Calculated properties

Q: What does DFT (LDA) give for ordered GeTe0.5S0.5 [Pm]?
A: The average volume per atom is 23 Å3/atom.

Experiment gives Ir (Fm-3m) a volume of 14.15 Å³/atom (diffraction).
Task: estimate the PET-OMat-S (machine-learned potential) result for face-centered cubic iridium.
Answer: average volume per atom 15 Å3/atom

Task: estimate the DFT-PBE result for ordered Si0.5Ge2.5N4 [Pm].
Answer: average volume per atom 12 Å3/atom

Q: What does WC give for ordered Sn0.5Si0.5O2 [Cmmm]?
A: The average volume per atom is 10 Å3/atom.

When TlPbI3 (Cmcm) is measured, the volume is 40.81 Å³/atom (diffraction).
Q: What does DFT-PBEsol give for TlPbI3 [Cmcm]?
A: The average volume per atom is 40 Å3/atom.

Q: What does PET-MAD-S 1.6 (machine-learned potential) give for ordered AlP0.75As0.25 [Cm]?
A: The average volume per atom is 21 Å3/atom.

Task: estimate the SevenNet-0 (machine-learned potential) result for Rb2TeSe4 [C2/m].
Answer: average volume per atom 35 Å3/atom

When AgInTe2 (I-42d) is measured, the volume is 33.02 Å³/atom (diffraction).
Q: What does DFT (r2SCAN) give for chalcopyrite silver indium ditelluride?
A: The average volume per atom is 34 Å3/atom.